First-principles data

Q: What does DFT (r2SCAN) give for trigonal K3Na(SeO4)2?
A: The bulk modulus K is 34 GPa.

Task: estimate the DFT (r2SCAN) result for ThFe2B2 (P6222, hexagonal).
Answer: bulk modulus K 168 GPa

Task: estimate the DFT (r2SCAN) result for Fe2BP (P21, monoclinic).
Answer: bulk modulus K 191 GPa

Task: estimate the DFT (r2SCAN) result for LiZnP (F-43m, cubic).
Answer: bulk modulus K 70 GPa

Q: What does DFT (r2SCAN) give for ScMnNi4 (F-43m)?
A: The bulk modulus K is 164 GPa.

Task: estimate the r2SCAN+U result for Be4MnO5 (Pmn21, orthorhombic).
Answer: bulk modulus K 194 GPa

Q: What does DFT (r2SCAN) give for Ca3LaNi2Co2N4 (P-4, tetragonal)?
A: The bulk modulus K is 113 GPa.

Q: What does DFT (r2SCAN) give for ZrMoN2 (P63/mmc)?
A: The bulk modulus K is 292 GPa.

Q: What does DFT (r2SCAN) give for V6Fe3B (Cmcm, orthorhombic)?
A: The bulk modulus K is 160 GPa.

Task: estimate the DFT (r2SCAN) result for Th2RuAl3 (P63/mmc).
Answer: bulk modulus K 108 GPa

Q: What does DFT (r2SCAN) give for Li2MnPd3 (R-3m, rhombohedral)?
A: The bulk modulus K is 89 GPa.

Q: What does DFT (r2SCAN) give for Ag2Cu3O6 (P-1, triclinic)?
A: The bulk modulus K is 62 GPa.

Task: estimate the r2SCAN+D4 result for S (R-3, rhombohedral).
Answer: bulk modulus K 12 GPa
When S (orthorhombic, Fddd) is measured, the bulk modulus is 7.7 GPa.

Q: What does DFT (r2SCAN) give for Cu2CrO5 (C2/c, monoclinic)?
A: The bulk modulus K is 102 GPa.

Q: What does DFT (r2SCAN) give for La2CoN3 (Immm)?
A: The bulk modulus K is 154 GPa.

Q: What does DFT (r2SCAN) give for Li4NbO5 (P-1, triclinic)?
A: The bulk modulus K is 81 GPa.

Q: What does DFT (r2SCAN) give for Sr2CoO4 (P21/c)?
A: The bulk modulus K is 85 GPa.

Task: estimate the r2SCAN+D4 result for CdGaBiSe (R3m, rhombohedral).
Answer: bulk modulus K 47 GPa

Task: estimate the DFT (r2SCAN) result for MnPd (P4/mmm, tetragonal).
Answer: bulk modulus K 129 GPa

Task: estimate the r2SCAN+rVV10 result for Ni4OsTa3Te4 (P2/m, monoclinic).
Answer: bulk modulus K 62 GPa

Q: What does r2SCAN+U give for NaCuMnGeO4 (I-4, tetragonal)?
A: The bulk modulus K is 95 GPa.

Task: estimate the DFT (r2SCAN) result for La2PtAs2 (P63/mmc, hexagonal).
Answer: bulk modulus K 91 GPa

Q: What does r2SCAN+rVV10 give for Cd3Te2Se (Imm2, orthorhombic)?
A: The bulk modulus K is 46 GPa.

Q: What does DFT (r2SCAN) give for TiMnCo4Ge2 (P4/mmm, tetragonal)?
A: The bulk modulus K is 203 GPa.

Q: What does DFT (r2SCAN) give for VAl3C3 (P63/mmc, hexagonal)?
A: The bulk modulus K is 183 GPa.

Task: estimate the DFT (r2SCAN) result for Co9H5 (I4/mmm, tetragonal).
Answer: bulk modulus K 223 GPa

Task: estimate the r2SCAN+U+rVV10 result for LiCr5Si8O24 (C2).
Answer: bulk modulus K 148 GPa

Task: estimate the DFT (r2SCAN) result for YFeSi (Pnma).
Answer: bulk modulus K 93 GPa

Q: What does DFT (r2SCAN) give for LuVO3 (Pnma, orthorhombic)?
A: The bulk modulus K is 205 GPa.

Task: estimate the r2SCAN+rVV10 result for ZrSn2O4 (C2/m).
Answer: bulk modulus K 43 GPa

Task: estimate the DFT (r2SCAN) result for TaRhCu (Pnma).
Answer: bulk modulus K 227 GPa

Q: What does DFT (r2SCAN) give for NaOsO3 (Pnma, orthorhombic)?
A: The bulk modulus K is 167 GPa.
When NaOsO3 (Pnma) is measured, the bulk modulus is 152 GPa (orthorhombic perovskite, synchrotron XRD compression to 41 GPa).